First-principles data

Crystal  Symmetry  System  experimental value  Theory  Remark  Result
Cs5RbBr6  No. 10  -  -  PBEsol  -  computed band gap 4.0 eV
ordered NiSi0.25Ge0.75  No. 6  -  -  r²SCAN  doubtful: it includes the strain energy of another functional's geometry  formation energy from the elements -0.3 eV per atom
Ni2Ge  No. 194  under 10 GPa pressure  Ni2Ge (NiAs type, P63/mmc) at ambient pressure: a = 3.95, c = 5.04 Å (composition may deviate from nominal)  PBE  -  a 3.971 Å; c lattice constant 4.991 Å; volumetric mass density 9.259 g cm⁻³; average distance from each atom to its closest neighbor 2.360 Å
PbMgS2  No. 160  under 2 GPa pressure  -  LDA  -  a 3.959 Å; c lattice constant 22.81 Å; volumetric mass density 4.757 g cm⁻³; average distance from each atom to its closest neighbor 2.482 Å; shortest Pb–neighbor distance in the first coordination shell 2.698 Å; distance from Pb to its farthest first-shell neighbor 2.698 Å
PtPd2Co3Si3  No. 38  -  -  optB88-vdW  -  computed band gap 0.0 eV
ZrMoSe2Te2  No. 8  uniaxial strain ε = +1% along [001]  -  PBE+D3(BJ)  -  distance from Se to its farthest first-shell neighbor 2.639 Å; mean lateral strain ε_lat -0.268 %
ordered CuIn0.5Ga0.5S2  No. 82  -  -  MACE-MPA-0 (machine-learned potential)  -  cell volume per atom 21 A^3/atom
W2Mo  Cmme  +3.6% biaxial strain in the (001) plane, other dimensions held  -  PBEsol  -  D(E) averaged from about 0.2 eV below to about 0.2 eV above E_F 0.523 states/eV per atom
Mg3SbBi  No. 156  biaxial ε_∥ = -0.8%, (0001) plane  -  MACE-MPA-0 (machine-learned potential)  -  cell volume per atom 28 A^3/atom
rutile MgF2  P42/mnm  +1% biaxial strain in the (001) plane  -  PBEsol  -  strain energy per atom 0.856 meV atom⁻¹; average in-plane stress (σ_xx + σ_yy)/2 (tensile > 0) 1.810 GPa
In2PAs  P-4m2  +2.25% uniaxial strain along [001]  -  B3LYP  -  computed band gap 1.0 eV
ZrTaN2  No. 123  -  -  MACE-MPA-0 (machine-learned potential)  -  cell volume per atom 12 A^3/atom
CsRbPtI6  No. 216  -  -  PBEsol  -  cell volume per atom 39 A^3/atom
ordered MoS1.5Se0.5  -  2D slab, biaxial strain ε_∥ = +0.5%  -  HSE06@PBE  doubtful  ionization potential 6.1 eV
CdSnMg2O4  No. 44  -  -  PBEsol  -  volumetric mass density 4.458 g cm⁻³; average distance from each atom to its closest neighbor 2.042 Å; a 5.587 Å; b-axis length 5.667 Å; c lattice constant 8.088 Å; mean bond length between the Mg site and its 4 nearest neighbours 2.004 Å
ordered Ge0.3Si0.7  No. 160  under 6 GPa pressure  Ge0.3Si0.7 (alloy, amorphous): optical gap = 1.5 eV (film, hydrogenated amorphous alloy)  r2SCAN0  -  computed band gap 1.6 eV
B1 NbC  -  -  zone-centre TO phonon = 567 cm⁻¹ (zone-centre optical mode, TO and LO not distinguished)  CHGNet 0.3.0 (machine-learned potential)  without LO-TO splitting  highest-frequency Γ mode without LO–TO splitting 96 cm⁻¹
In2GaSb3  No. 119  -  -  PBEsol+D3  -  cell volume per atom 32 A^3/atom
BN  No. 42  -  -  r2SCAN+rVV10  -  lowest zone-centre optic mode frequency (negative when imaginary) 766.7 cm⁻¹
rock-salt ZrC  No. 225  -  volume = 12.98 Å³/atom (298 K, diffraction)  PBE  -  cell volume per atom 13 A^3/atom
ordered LiBr0.75Cl0.25  No. 221  -  -  PBE  -  computed band gap 5.2 eV
palmierite-type Sr3P2O8  -  +1.6% biaxial strain in (0001), no Poisson relaxation  -  mBJ  -  conduction-band effective mass 2.12 m_0
TiOF  R-3m  -  -  PBEsol  -  D(E) averaged from about 0.2 eV below to about 0.2 eV above E_F 0.711 states/eV per atom; spin polarisation in the vicinity of the Fermi level 97.44 %; largest atomic spin magnetic moment 0.714 μB
B4AlNP4  No. 160  -  -  BLYP  doubtful: it includes the strain energy of another functional's geometry  formation energy from the elements -0.6 eV per atom